Q: What does B3LYP give for Ga3AlP2Sb2 in Cmm2 (+4.5% uniaxial strain along [001], other dimensions held) (remark: without LO-TO splitting)?
A: The highest-frequency Γ mode without LO–TO splitting is 347 cm⁻¹.

Q: What does r²SCAN give for InHgBi<sub>2</sub>P<sub>2</sub> in Pm (remark: without LO-TO splitting)?
A: The highest-frequency Γ mode without LO–TO splitting is 231 cm⁻¹.

Task: estimate the PBEsol result for Bi<sub>2</sub>O<sub>2</sub>Te in I4/mmm (+1.6% (001) biaxial strain) (remark: without LO-TO splitting).
Answer: highest-frequency Γ mode without LO–TO splitting 374 cm⁻¹

Task: estimate the PBEsol result for Ti4InC2P in P-6m2 (remark: without LO-TO splitting).
Answer: highest-frequency Γ mode without LO–TO splitting 622 cm⁻¹

Q: What does PET-MAD-S 1.6 (machine-learned potential) give for AgSbF6 in R-3 (at 3 GPa) (remark: without LO-TO splitting)?
A: The highest-frequency Γ mode without LO–TO splitting is 644 cm⁻¹.

Task: estimate the HSE06+D3(BJ) result for CuNCO in Cmcm (remark: without LO-TO splitting).
Answer: highest-frequency Γ mode without LO–TO splitting 2244 cm⁻¹

Task: estimate the r²SCAN result for Hg3Zn2Te5 in R3m (remark: without LO-TO splitting).
Answer: highest-frequency Γ mode without LO–TO splitting 182 cm⁻¹

Task: estimate the r²SCAN result for Ge<sub>13</sub>C in I-4m2 (remark: without LO-TO splitting).
Answer: highest-frequency Γ mode without LO–TO splitting 471 cm⁻¹

Task: estimate the r²SCAN result for Ta<sub>5</sub>Cr in C2/m (remark: without LO-TO splitting).
Answer: highest-frequency Γ mode without LO–TO splitting 238 cm⁻¹

Task: estimate the GAM result for chalcopyrite AgInSe<sub>2</sub> (uniaxial strain ε = -4.5% along [110]) (remark: without LO-TO splitting).
Answer: highest-frequency Γ mode without LO–TO splitting 181 cm⁻¹
Experiment gives unstrained AgInSe2 (I-42d) a highest zone-centre phonon of 219 cm⁻¹ (single crystal, polarised far-infrared reflectivity at room temperature).

Q: What does r²SCAN+D3(BJ) give for Hf3S3Se2Te in R3 (remark: without LO-TO splitting)?
A: The highest-frequency Γ mode without LO–TO splitting is 298 cm⁻¹.

Task: estimate the r²SCAN result for ordered Ge<sub>0.4375</sub>Si<sub>0.5625</sub> in P3m1 (remark: without LO-TO splitting).
Answer: highest-frequency Γ mode without LO–TO splitting 491 cm⁻¹

Q: What does PBEsol give for Ag<sub>2</sub>CdGeSe<sub>2</sub>Te<sub>2</sub> in C2 (remark: without LO-TO splitting)?
A: The highest-frequency Γ mode without LO–TO splitting is 248 cm⁻¹.

Task: estimate the Stillinger-Weber (force field) result for CdHgSeTe in R3m (remark: without LO-TO splitting).
Answer: highest-frequency Γ mode without LO–TO splitting 239 cm⁻¹

Q: What does r²SCAN give for Cu4SnSiS6 in Cm (remark: without LO-TO splitting)?
A: The highest-frequency Γ mode without LO–TO splitting is 523 cm⁻¹.

Task: estimate the r²SCAN+D3(BJ) result for AgZnPO<sub>4</sub> in I-4 (+1.6% (001) biaxial strain) (remark: without LO-TO splitting).
Answer: highest-frequency Γ mode without LO–TO splitting 1025 cm⁻¹

Task: estimate the PBEsol result for tetragonal PbTiO<sub>3</sub> (remark: doubtful: it relaxed to a cell whose proportions differ from the given one's by over 8%; without LO-TO splitting).
Answer: highest-frequency Γ mode without LO–TO splitting 678 cm⁻¹
In the lab, PbTiO3 (P4mm) shows a highest zone-centre phonon of 794 cm⁻¹ (tetragonal, single crystal, A1(LO3) mode, Raman).

Q: What does PBEsol give for BaCuGe in P6<sub>3</sub>/mmc (remark: without LO-TO splitting)?
A: The highest-frequency Γ mode without LO–TO splitting is 204 cm⁻¹.

Task: estimate the PBEsol result for HfSe<sub>2</sub> in I-42d (remark: without LO-TO splitting).
Answer: highest-frequency Γ mode without LO–TO splitting 233 cm⁻¹

Q: What does LDA give for Au<sub>3</sub>TaSe<sub>4</sub> in P-43m (remark: without LO-TO splitting)?
A: The highest-frequency Γ mode without LO–TO splitting is 237 cm⁻¹.

Task: estimate the PBEsol result for ordered AlSb<sub>0.75</sub>As<sub>0.25</sub> in R-3m (pressurized to 4.5 GPa) (remark: without LO-TO splitting).
Answer: highest-frequency Γ mode without LO–TO splitting 302 cm⁻¹

Q: What does r²SCAN give for Hf<sub>2</sub>ZrGa<sub>3</sub> in Cmmm (+2.25% (001) biaxial strain) (remark: without LO-TO splitting)?
A: The highest-frequency Γ mode without LO–TO splitting is 215 cm⁻¹.

Task: estimate the PBEsol result for CeMg2Si2-type BaPd<sub>2</sub>As<sub>2</sub> (remark: without LO-TO splitting).
Answer: highest-frequency Γ mode without LO–TO splitting 221 cm⁻¹

Q: What does PBEsol give for SrPdCuGe2 in No. 119 (under 16 GPa pressure) (remark: without LO-TO splitting)?
A: The highest-frequency Γ mode without LO–TO splitting is 276 cm⁻¹.

Task: estimate the r²SCAN result for Ba<sub>2</sub>BiNbO<sub>6</sub> in C2/m (remark: without LO-TO splitting).
Answer: highest-frequency Γ mode without LO–TO splitting 751 cm⁻¹

Q: What does PET-OMat-S (machine-learned potential) give for Ag<sub>2</sub>ZnPbSe<sub>4</sub> in I-42m (pressurized to 3 GPa) (remark: without LO-TO splitting)?
A: The highest-frequency Γ mode without LO–TO splitting is 215 cm⁻¹.

Task: estimate the r²SCAN result for Tl3InP2Sb2 in C2 (on the lattice of Tl3InP2Bi2) (remark: without LO-TO splitting).
Answer: highest-frequency Γ mode without LO–TO splitting 277 cm⁻¹

Q: What does r²SCAN give for MgYZnGa in F-43m (on the lattice of MgYAuGa) (remark: without LO-TO splitting)?
A: The highest-frequency Γ mode without LO–TO splitting is 208 cm⁻¹.

Q: What does PBEsol give for BeHF in I2<sub>1</sub>2<sub>1</sub>2<sub>1</sub> (remark: without LO-TO splitting)?
A: The highest-frequency Γ mode without LO–TO splitting is 2023 cm⁻¹.

Q: What does HSE06 give for ordered VW<sub>0.5</sub>Mo<sub>0.5</sub> in Fm-3m (in the Ta<sub>2</sub>WMo lattice) (remark: without LO-TO splitting)?
A: The highest-frequency Γ mode without LO–TO splitting is 221 cm⁻¹.

Task: estimate the r²SCAN result for CsVBr<sub>6</sub> in C2/m (in the CsVCl<sub>6</sub> lattice) (remark: without LO-TO splitting).
Answer: highest-frequency Γ mode without LO–TO splitting 229 cm⁻¹

Task: estimate the PBEsol result for ordered Mo<sub>0.4</sub>W<sub>0.6</sub>N in P-6m2 (remark: without LO-TO splitting).
Answer: highest-frequency Γ mode without LO–TO splitting 503 cm⁻¹